* 2H-PbI2, +3% biaxial strain in the (0001) plane, other dimensions held: rev-vdW-DF2 calculated E_gap 2.13 eV; vs experimental value: unstrained PbI2 (hexagonal, P-3m1): band gap = 2.32 eV (298 K)
* phenacite-type Ge3N4: HSE06@PBE calculated E_gap 3.63 eV
* wurtzite-derived ZnSiN2, -3% uniaxial strain along [001]: DFT (PBEsol) calculated E_gap 3.39 eV
* Au2PbS3 (Cc), +1% uniaxial strain along [010], other dimensions held: HSE06@PBE calculated E_gap 0.81 eV
* NaNbO3 (R3m): DFT (PBE) calculated E_gap 2.27 eV; vs experimental value: NaNbO3 (Pbcm): band gap = 3.4 eV (approximate typical value)
* Li6NbAsO8 (P2), +2% uniaxial strain along [010]: DFT (PBEsol) calculated E_gap 3.17 eV
* ScInGa2O6 (R3), +2.4% biaxial strain in the (0001) plane: HSE06 hybrid DFT calculated E_gap 3.83 eV
* elpasolite Cs2LiYCl6 (Fm-3m): GW (G0W0@PBE) calculated E_gap 7.82 eV; vs experimental value: band gap = 7.5 eV (estimate from optical spectroscopy)
* InP, -1% biaxial strain in the (001) plane: GW (G0W0@LDA) calculated E_gap 1.02 eV; vs experimental value: unstrained InP (F-43m): band gap = 1.34 eV (298 K)
* AlP (P6_3/mmc): HSE06 hybrid DFT calculated E_gap 1.19 eV; vs experimental value: AlP (F-43m): band gap = 2.43 eV
* rutile TiO2 (P4_2/mnm): DFT (PBEsol) calculated E_gap 1.83 eV; vs experimental value: band gap = 3.0 eV (rutile, bulk)
* Y3AlN4 (Cm): r2SCAN meta-GGA calculated E_gap 2.22 eV
* Rb3BrI2 (P4/mmm): HSE06@PBE calculated E_gap 4.38 eV
* ScAs (Fm-3m), on the lattice of ScP: PW91 calculated E_gap 0.00 eV; vs experimental value: unstrained ScAs (Fm-3m): band gap = 0 eV (metallic, no gap)
* GeZrO4 (Cmmm): GW (G0W0@PBE) calculated E_gap 2.65 eV
* Cs2SnGeBr6 (P4/m), on the lattice of Cs2SnGeI6: DFT (PBEsol) calculated E_gap 0.95 eV; vs experimental value: unstrained Cs2SnGeBr6 (alloy, Pm-3m): band gap = 1.9 eV (diffuse reflectance)